potassium magnesium fluoride fluoroperovskite by GGA-PBE => volumetric mass density 3.009 g/cm^3, mean nearest-neighbour distance 2.193 angstrom, lattice constant a 4.051 angstrom, avg. NN distance at the Mg site (6 neighbors) 2.025 angstrom [experiment: density 3.151 g/cm³ (perovskite, single crystal, 298 K, bulk density), a = 4.01 Å (perovskite, cubic perovskite cell)]
Nb1 O6 Sr2 Ti1 (space group P4/mmm), under an applied pressure of 2 GPa by PET-MAD-S 1.6 (machine-learned potential) => average volume per atom 12.5 Å³ per atom
Au3 In1 (space group Pm-3m) by r²SCAN (remark: doubtful: it includes the strain energy of another functional's geometry) => formation enthalpy -0.11 eV atom⁻¹
Pb2 S1 Se1 (space group C2/m) by GGA-PBEsol => lattice constant a 14.08 angstrom, b-axis lattice constant 4.245 angstrom, c-axis lattice parameter 7.348 angstrom, volumetric mass density 8.069 g/cm^3, mean nearest-neighbour distance 2.981 angstrom, angle between the a and c axes of the conventional cell 99.99 °
Pb1 Si7 (space group Amm2) by HSE (remark: doubtful: the gap is so narrow that the bands may be crossed or inverted) => calculated minimum direct band gap 0.410 eV
B3N2Sb (space group P-6m2) by r²SCAN+rVV10 (remark: doubtful) => density of states within about 0.4 eV of the Fermi energy 0.143 states/eV per atom
In1 Sc1 Se3, 2D sheet by DFT-LDA => mean nearest-neighbour distance 2.631 angstrom, vertical height h between the lowest and highest atoms 6.330 angstrom, lattice constant a 3.816 angstrom, b-axis lattice constant 6.689 angstrom, avg. NN distance at the Sc site (6 neighbors) 2.682 angstrom
Sc2InGaO6 (space group P-3m1) by MACE-MPA-0+D3(BJ) (machine-learned potential) => polycrystalline shear modulus in the Voigt-Reuss-Hill approximation 44.21 GPa, polycrystalline Young's modulus (Hill) 121.1 GPa, second-order elastic constant C11 230.4 GPa, second-order elastic constant C12 188.2 GPa, second-order elastic constant C13 81.13 GPa, second-order elastic constant C33 245.6 GPa
zincite (zinc oxide) by GGA-PBEsol => average volume per atom 11.9 Å³ per atom [experiment: volume 11.90 Å³/atom (293 K, diffraction)]
Mo1 Nb2 S8 W1 (space group Pmm2) by GFN1-xTB (tight binding) (remark: doubtful: it relaxed to a cell whose proportions differ from the given one's by over 8%) => density of states within about 0.4 eV of the Fermi energy 0.506 states/eV per atom, polycrystalline shear modulus in the Voigt-Reuss-Hill approximation 27.43 GPa, polycrystalline Young's modulus (Hill) 70.48 GPa, Poisson's ratio (Hill) 0.285
Bi1 Mn2 Sb1 (space group P-6m2) by GGA-PBEsol (remark: doubtful: it includes the strain energy of another functional's geometry) => formation enthalpy 0.16 eV atom⁻¹
Pb2TiRuO6 (space group Pmm2), +0.8% biaxial strain in the (001) plane by vdW-DF-cx => largest local magnetic moment (spin contribution) 0.358 μ_B
Hf1 V1 (space group P-6m2) by LAK => density of states within about 0.2 eV of the Fermi energy 0.791 states/eV per atom, Fermi velocity averaged over the Fermi surface 2.880 10⁵ m/s, spin polarisation in the vicinity of the Fermi level 30.35 %, largest local magnetic moment (spin contribution) 1.489 μ_B
Ga1 Zn1 (space group P-6m2) by GGA-PBEsol (remark: without LO-TO splitting) => top zone-centre optical mode 135 cm^-1
Si3Ge5 (space group P-43m), +1% biaxial strain in the (001) plane, other dimensions held by GGA-PBE (remark: without LO-TO splitting) => top zone-centre optical mode 385 cm^-1
Ni1 Pt3 Si4 (space group Pm), (100) in-plane biaxial strain of +3% by SevenNet-0 (machine-learned potential) => E(ε) − E(0) 12.20 meV/atom, mean in-plane stress (negative in compression) 4.309 GPa
delafossite ScCuO2 (space group R-3m), +1.5% shear strain between [11-20] and [1-100] by PBE+U => E(ε) − E(0) 0.640 meV/atom, shearing stress (τ) 1.042 GPa
2H-tungsten disulfide by r²SCAN+rVV10+SOC => calculated band gap 1.08 eV [experiment: band gap 1.4 eV (layered van der Waals crystal, 300 K, ionic liquid-gated ambipolar transistor transfer curves)]
1T-ferrous chloride (space group P-3m1), initially octahedrally coordinated, 1T by rev-vdW-DF2 => formation enthalpy -0.84 eV atom⁻¹ [experiment: FeCl2 (R-3m): formation enthalpy -1.181 eV/atom (298 K, review of thermochemical data)]
Ni1 P1 S4 (space group C2/m) by DFT-LDA => density of states within about 0.4 eV of the Fermi energy 0.501 states/eV per atom, largest local magnetic moment (spin contribution) 0.000 μ_B
Nb1 Si4 Ti1 W2 (space group Pmm2), +0.8% [100] uniaxial strain by revTPSS => density of states within about 0.2 eV of the Fermi energy 0.466 states/eV per atom
InGa3Al4N8 (space group Pm) by LAK => calculated band gap 3.06 eV
In1 N4 Sc3 (space group Pm-3m) by GGA-PBE => average volume per atom 12.0 Å³ per atom
niobium pentoxide (space group I4/mmm) by AM05 => calculated minimum direct band gap 0.963 eV [experiment: Nb2O5 (orthorhombic, Pbam): band gap 3.5 eV]
As3 In4 P1 (space group Pmm2) by GGA-PBEsol => formation enthalpy -0.19 eV atom⁻¹
As1 O6 Pb1 Sb1 (space group P312) by PET-MAD-S 1.6 (machine-learned potential) => average volume per atom 13.8 Å³ per atom
β-Si3N4 (space group P63/m) by GFN1-xTB (tight binding) => average volume per atom 11.3 Å³ per atom [experiment: volume 10.39 Å³/atom (200 K, diffraction)]
inverse perovskite Ca3SnO, (001) in-plane biaxial strain of +1.5% by r²SCAN => average volume per atom 23.0 Å³ per atom [experiment: unstrained Ca3SnO (Pm-3m): volume 22.59 Å³/atom (diffraction)]
Hf1 S8 Zr3 (space group C2/c) by MACE-MPA-0+D3(BJ) (machine-learned potential) => formation enthalpy -1.53 eV atom⁻¹
Pb3S2Te (space group I4/mmm) by PBE0 => calculated band gap 0.67 eV
pyrite-type SiO2 (space group Pa-3), at 8 GPa by PET-MAD-S 1.6+D3(BJ) (machine-learned potential) => average volume per atom 7.1 Å³ per atom [experiment: SiO2 (P3221) at ambient pressure: volume 13.03 Å³/atom (diffraction)]
N3 Sc2 Y1 (space group Immm), +0.5% [100] uniaxial strain by HSEsol => calculated band gap 0.83 eV